{"formula": "Cu2ScGaO4", "sg": "P-3m1, trigonal", "xc": "LDA", "remark": "without LO-TO splitting", "maximum zone-center phonon frequency (no LO-TO splitting) [cm^-1]": 766}
{"formula": "InGa5As5Sb", "sg": "P3m1, trigonal", "case": "-1.2% biaxial strain in the (0001) plane", "xc": "GFN1-xTB (tight binding)", "E_strain [meV/atom]": 2.702, "average in-plane stress (σ_xx + σ_yy)/2 (tensile > 0) [GPa]": -1.482}
{"formula": "PtNi3Ge4", "sg": "Pmc21, orthorhombic", "case": "+4.5% uniaxial strain along [100]", "xc": "PBE", "computed bandgap energy [eV]": 0.00}
{"formula": "Ca3Mg2", "sg": "P4/mbm, tetragonal", "xc": "SevenNet-l3i5 (machine-learned potential)", "remark": "doubtful: it relaxed to a cell whose proportions differ from the given one's by over 8%; without LO-TO splitting", "maximum zone-center phonon frequency (no LO-TO splitting) [cm^-1]": 210}
{"formula": "CoNiGeSi", "sg": "P21, monoclinic", "case": "-1% biaxial strain in the (001) plane", "xc": "revPBE", "electronic DOS in a window of about ±0.2 eV centered on the Fermi energy [states/eV per atom]": 0.453}
{"formula": "SnGe2SiO8", "sg": "C2", "xc": "HSE06@PBE", "computed bandgap energy [eV]": 4.75}
{"formula": "ordered In0.5Al0.5N", "sg": "Cm, monoclinic", "case": "-2.25% uniaxial strain along [010]", "experimental value": "In0.5Al0.5N (alloy, wurtzite, P63mc): optical gap 2.56 eV (film, sputtered on sapphire, degenerate n-type 10^20-10^21 cm-3, Burstein-Moss shifted)", "xc": "HSE06@PBE", "computed lowest direct bandgap [eV]": 2.315}
{"formula": "ordered Mg0.5Cd0.5Co2O4", "sg": "F-43m, cubic", "case": "-0.75% biaxial strain in the (110) plane", "xc": "PBE", "volume [Å³/atom]": 10.2}
{"formula": "NbNi5O8", "sg": "C2/m, monoclinic", "xc": "PBE+U", "formation enthalpy [eV/atom]": -1.58}
{"formula": "ordered In0.5Al0.5P0.5As0.5", "sg": "R3m, rhombohedral", "xc": "optB88-vdW", "computed bandgap energy [eV]": 0.48}
{"formula": "Ni3Cu4", "sg": "C2/m", "case": "+1.5% uniaxial strain along [010]", "xc": "LDA", "remark": "doubtful", "electronic DOS in a window of about ±0.2 eV centered on the Fermi energy [states/eV per atom]": 0.837}
{"formula": "ordered Bi2S1.5Te1.5", "sg": "P2/m, monoclinic", "xc": "r2SCAN+D3(BJ)", "volume [Å³/atom]": 30.6}
{"formula": "BePbF4", "sg": "Pnma, orthorhombic", "case": "at 2 GPa", "xc": "HSE06@PBE", "computed bandgap energy [eV]": 6.57}
{"formula": "Cd4Se3S", "sg": "P-43m", "xc": "BLYP", "volume [Å³/atom]": 30.9}
{"formula": "half-Heusler MgCuSb", "sg": "F-43m", "case": "+1.5% biaxial strain in the (001) plane", "xc": "PBEsol", "remark": "without LO-TO splitting", "maximum zone-center phonon frequency (no LO-TO splitting) [cm^-1]": 223}
{"formula": "NaCl-type GdS", "xc": "PBEsol", "remark": "not the ground state", "volume [Å³/atom]": 21.1}
{"formula": "marcasite-type FeSe2", "sg": "Pnnm, orthorhombic", "case": "+2% biaxial strain in the (010) plane, other dimensions held", "xc": "SevenNet-l3i5 (machine-learned potential)", "remark": "without LO-TO splitting", "maximum zone-center phonon frequency (no LO-TO splitting) [cm^-1]": 293}
{"formula": "TiCl2", "sg": "Fm-3m", "experimental value": "TiCl2 (C6, P-3m1): density 3.13 g/cm³", "xc": "r2SCAN", "mass density [g/cm3]": 3.202, "average nearest-neighbor distance [angstrom]": 2.714, "lattice constant a [angstrom]": 6.269, "mean distance d_avg of the 4 nearest atoms from the Cl site [angstrom]": 2.714}
{"formula": "MgMnTe2", "sg": "P-3m1, trigonal", "xc": "PET-OMat-S (machine-learned potential)", "remark": "not the ground state; without LO-TO splitting", "maximum zone-center phonon frequency (no LO-TO splitting) [cm^-1]": 236}
{"formula": "α-quartz GeO2", "case": "at 3 GPa", "experimental value": "GeO2 (P3121) at ambient pressure: highest zone-centre phonon 960 cm⁻¹ (Raman)", "xc": "rigid-ion Morse (force field)", "remark": "without LO-TO splitting", "maximum zone-center phonon frequency (no LO-TO splitting) [cm^-1]": 1032}
{"formula": "ordered InSb0.5As0.5", "sg": "P-4m2, tetragonal", "case": "-1.5% uniaxial strain along [001]", "xc": "PBE", "remark": "doubtful: the k-mesh, or the interpolation on it, may be too coarse; without LO-TO splitting", "maximum zone-center phonon frequency (no LO-TO splitting) [cm^-1]": 191}
{"formula": "B1 CdTe", "experimental value": "CdTe (F-43m): volume 34.01 Å³/atom (diffraction)", "xc": "LDA", "volume [Å³/atom]": 25.8}
{"formula": "ordered Ta0.5Nb0.5As", "sg": "Pmm2, orthorhombic", "xc": "LAK", "remark": "doubtful: it includes the strain energy of another functional's geometry", "formation enthalpy [eV/atom]": -0.61}
{"formula": "Ge2As2Te5", "sg": "P-3m1, trigonal", "case": "at 1 GPa", "xc": "rev-vdW-DF2", "remark": "doubtful: the gap is so narrow that the bands may be inverted", "m_h* (harmonic average over directions) [m₀]": 0.041}